First-principles data

Al1 C2 Mg1 W4 in P-6m2 was studied in vdW-DF-C09, where its cell volume per atom equals 13.6 Å3/atom. Pd1 Rh2 in I4/mmm was studied in r2SCAN meta-GGA, where its cell volume per atom equals 14.1 Å3/atom. RhSn2 in I4/mcm (+3% biaxial strain in the (110) plane) was studied in MACE-MPA-0 (machine-learned potential), where its cell volume per atom equals 20.9 Å3/atom. In experiments on unstrained RhSn2 (I4/mcm), the volume is 19.37 Å³/atom (diffraction). Within optB88-vdW, ZrAu2Zn in Fm-3m is found to have a cell volume per atom of 18.2 Å3/atom. Within r2SCAN meta-GGA, Cu1 O3 Ta1 in R-3c is found to have a cell volume per atom of 11.0 Å3/atom. Ir2 Ta1 in Cmcm was studied in r2SCAN+SOC, where its cell volume per atom equals 15.3 Å3/atom. Within TM, NiAs-type SnCu is found to have a cell volume per atom of 18.0 Å3/atom. Measurements on it find a volume of 19.33 Å³/atom (diffraction). Ba1 La2 O6 Sn1 in R3 was studied in PBEsol+D3, where its cell volume per atom equals 16.7 Å3/atom. Sr3GeN3 in R-3 was studied in HSE06 hybrid DFT, where its cell volume per atom equals 18.8 Å3/atom. Within PET-OMat-S (machine-learned potential), Ni6AlAs in P4/mmm is found to have a cell volume per atom of 11.3 Å3/atom. Within LAK, GaAl3As3Sb in Amm2 is found to have a cell volume per atom of 25.4 Å3/atom. Within mBEEF, Ag5 Hf1 in P4/mmm (-1% biaxial strain parallel to (001)) is found to have a cell volume per atom of 17.8 Å3/atom.